Formula, Symmetry, System, Theory, Result, experiment
Ti₃La₄O₁₂, R3̄, "Cd-on-Ti substitution (Cd_Ti) (site 2 of 2), 1 in 6", RS-DDH, calculated widest gap near the Fermi level 1.944 eV; calculated gap between filled and empty levels 1.350 eV; net spin moment of the cell 2 μB; largest spin moment on one atom 0.622 μB, "undoped Ti3La4O12 (R-3): band gap = 3.9 eV (powder, diffuse reflectance)"
TiHf₂N₂, C2/m, -, SevenNet-0 (machine-learned potential), volume 13.2 Å³ per atom, -
Rh2NiAl3, P4/mmm, "(110) surface, 6.3 Å film", PET-MAD-S 1.6 (machine-learned potential), surface energy 1.92 J/m², -
SnAl₃Ga₂Ba₅, P6̄m2, "Tl-on-Ga substitution (Tl_Ga), 1 in 6", DFT (r2SCAN), substitution energy 0.24 eV, -
Pd3Cu, P63/mmc, "(0001) surface, 11.1 Å film", hybrid DFT (HSE06), calculated band gap 0.00 eV, -
ordered Sn₀.₃₇₅Ge₀.₃₁₂₅Si₀.₃₁₂₅, P3m1, "Sb-on-Ge substitution (Sb_Ge) (site 3 of 5), 1 in 15", DFT (r2SCAN), substitution energy 0.62 eV, -
Nb₂O₃(0001) surface, R3̄, 9.6 Å film, hybrid DFT (HSE06), surface energy 1.73 J/m², -
FeHfScMg(110) surface, P4mm, 8.6 Å film, r²SCAN+rVV10, surface energy 1.59 J/m², -